Computed values

r2SCANh gives Cu3Mg(OH)6Cl2 (space group P-3m1) a calculated least direct gap of 3.07 eV. r2SCAN+rVV10, corrected for spin-orbit coupling gives defect chalcopyrite CdIn2Te4 (space group I-4) an energy of formation of -0.47 eV per atom. LAK gives KAg11V4O16 (space group Pbca) a calculated least direct gap of 1.41 eV. LDA predicts that YB4 (space group P4/mbm) has a volume of 9.7 Å³ per atom. When it is measured, the volume is 10.16 Å³/atom (diffraction). r2SCAN gives Cs2Sb (space group Pnma) a lattice constant a of 16.405 Å, a lattice constant b of 6.456 Å and a lattice constant c of 11.224 Å. When it is measured, a = 15.985, b = 6.319, c = 10.995 Å (diffraction, on the paper's own axes). r2SCAN0 predicts that Be3Al2Si6O18 (space group P6/mcc) has a calculated band gap of 8.44 eV. In the lab, Be3Al2Si6O18 (P6/mcc) shows a band gap of 8.9 eV (single crystal, 300 K, estimate from VUV reflection and luminescence excitation spectra). r2SCAN predicts that MgCr2O4 (space group Cmcm) has an energy of formation of -2.56 eV per atom. Experimentally, MgCr2O4 (Fd-3m) has a formation enthalpy of -426.3 kcal/mol (298 K). vdW-DF3-opt2 predicts that gamma-TiAl (space group P4/mmm) has an elastic constant C33 of 174 GPa, an elastic constant C44 of 115 GPa and an elastic constant C66 of 40.8 GPa. G0W0@HSE06 predicts that AgTe (space group Pnma) (on the r2SCAN+rVV10 structure) has a calculated least direct gap of 0.92 eV. Experimentally, AgTe (Pnma) has a band gap of 0.73 eV (orthorhombic). HSE06+D3 gives RbInS2 (space group C2/c) a volume of 28.5 Å³ per atom. Measurements on it find a volume of 29.33 Å³/atom (diffraction). r2SCAN predicts that HoRh (space group Pm-3m) has a lattice constant a of 3.386 Å. Experimentally, it has a = 3.388 Å (diffraction). rev-vdW-DF2 gives Cs2SnP2Se6 (space group P21/c) a lattice constant a of 10.162 Å, a lattice constant b of 13.040 Å, a lattice constant c of 10.901 Å and a cell angle β of 94.06 degrees. r2SCANh gives Ti3SiC2 MAX phase an elastic constant C33 of 389 GPa, an elastic constant C44 of 168 GPa and an elastic constant C66 of 152 GPa. PBE gives xenotime TbPO4 a volume of 12.4 Å³ per atom. Measurements on it find a volume of 12.13 Å³/atom (diffraction). HSE06+D3 predicts that CeNiC2 (space group Amm2) has a spin moment of Ce of 0.99 μB. As measured, it has an ordered moment of 0.25 μB (orthorhombic CeNiC2 type, for Ce, neutron diffraction). r2SCAN predicts that LiCu3TiS4 (space group P-43m) has a lattice constant a of 5.473 Å. As measured, it has a = 5.506 Å (single crystal, 293 K, single-crystal X-ray diffraction). PBE0 gives ZrIr (space group Pm-3m) an energy of formation of -0.89 eV per atom. PBE+D3 gives Li2ZnGe (space group F-43m) a volume of 13.6 Å³ per atom. When Li2ZnGe (F-43m) is measured, the volume is 14.28 Å³/atom (diffraction). RPBE gives B27 FeB a spin moment of Fe of 1.26 μB. In experiments on it, the ordered moment is 1.1 μB (for Fe, 4 K, magnetisation). r2SCAN+D3 gives β-Bi2Mo2O9 (remark: D3 may have made this false) an electronic permittivity of 5.04. PBE+D3 predicts that stibnite Sb2S3 (space group Pnma) (remark: the highest of several in any direction) has a LO phonon at Γ of 325 cm⁻¹. BEEF-vdW gives orthorhombic CsPbBr3 a volume of 43.2 Å³ per atom. When CsPbBr3 (Pnma) is measured, the volume is 39.83 Å³/atom (diffraction). BLYP predicts that Er (space group P63/mmc) has a bulk modulus of 43 GPa. Experimentally, it has a bulk modulus of 46.7 GPa (hcp, 300 K). HSE06 gives MnNb2O6 (space group Pbcn) (remark: of the electrons alone, at long wavelengths) a refractive index of 2.18 and a birefringence of 0.108. revPBE gives fluorite-type BaF2 a volume of 21.1 Å³ per atom. In the lab, it shows a volume of 19.86 Å³/atom (diffraction). PET-OMat, harmonic, on a structure that the potential relaxed and DFT didn't predicts that TlCl (space group Pm-3m) (remark: too near zero to be told from an imaginary frequency; without LO-TO splitting) has a top optical phonon of 17 cm⁻¹. In experiments on it, the zone-centre TO phonon is 63.7 cm⁻¹ (single crystal, 298 K). revPBE gives 2H-SnS2 (space group P-3m1) (remark: it relaxed far from the starting structure) an energy of formation of -0.34 eV per atom. In experiments on it, the formation enthalpy is -167 kJ/mol (298 K). r2SCAN+D4 predicts that cubic BAs (space group F-43m) has a bulk modulus of 144 GPa. Experiment gives it a bulk modulus of 148 GPa (cubic). revPBE predicts that strontiofluorite (SrF2) has a volume of 17.4 Å³ per atom. When it is measured, the volume is 16.26 Å³/atom (diffraction). r2SCAN+D4 gives Ba3Bi2TeO9 (space group P-3c1) an energy of formation of -2.15 eV per atom. LDA predicts that rock-salt PbTe has an elastic constant C33 of 138 GPa, an elastic constant C44 of 15.8 GPa and an elastic constant C66 of 15.8 GPa. When it is measured, the C44 is 13.4 GPa (at 303 K). PBE gives O'3-NaNiO2 (space group C2/m) (remark: in its own antiferromagnetic order) a net moment of 0.00 μB per atom.